Computed values

| Crystal | Symmetry | Method | Volume [Å³/atom] | measured |
|---|---|---|---|---|
| YSbO4 | I41/a | DFT-r2SCAN | 12.6 | - |
| CoRhSe₄ | #14 | DFT-r2SCAN | 17.9 | - |
| BaPt4In4 | P42/nmc | DFT-r2SCAN | 22.8 | - |
| Ta₃Se₂S₄ | #156 | r²SCAN+rVV10 | 21.1 | - |
| FeZn₃ | #221 | DFT-r2SCAN | 13.0 | - |
| Y₂Pt₂Sn | #65 | DFT-r2SCAN | 22.5 | - |
| Ca₅P₈ | #12 | DFT-r2SCAN | 22.5 | - |
| Mg3AgGa2 | P4/mmm | DFT-r2SCAN | 18.4 | - |
| Y₂MgSn | #123 | DFT-r2SCAN | 26.4 | - |
| RbSH | #160 | r²SCAN+rVV10 | 25.5 | - |
| CaScNi₂Ge₂ | #164 | DFT-r2SCAN | 17.4 | - |
| GaCrTiO6 | P42nm | r²SCAN+U | 9.9 | - |
| LaAc₅P₆ | #12 | r²SCAN+rVV10 | 30.5 | - |
| Ba₆Sc₂Al₄O₁₅ | #13 | DFT-r2SCAN | 15.0 | - |
| BaYb₂CoO₅ | #62 | r²SCAN+U | 13.4 | volume 13.40 Å³/atom (diffraction) |
| Rb2KHoF6 | P21/c | DFT-r2SCAN | 19.6 | - |
| NaLi2NpBr8 | P-1 | r²SCAN+rVV10 | 29.9 | - |
| Y₃RuGe₃ | #12 | DFT-r2SCAN | 21.2 | - |
| CaAg₆F₁₂ | #1 | DFT-r2SCAN | 15.1 | - |
| ErNi₄B | #191 | DFT-r2SCAN | 11.9 | - |
| NpO2Cl2 | Pnma | DFT-r2SCAN | 21.4 | - |
| V₂Pd₂C | #166 | DFT-r2SCAN | 12.4 | - |
| Hf₂Pd₄Cu₃ | #12 | DFT-r2SCAN | 14.9 | - |
| YPd₁₄Au | #123 | DFT-r2SCAN | 15.6 | - |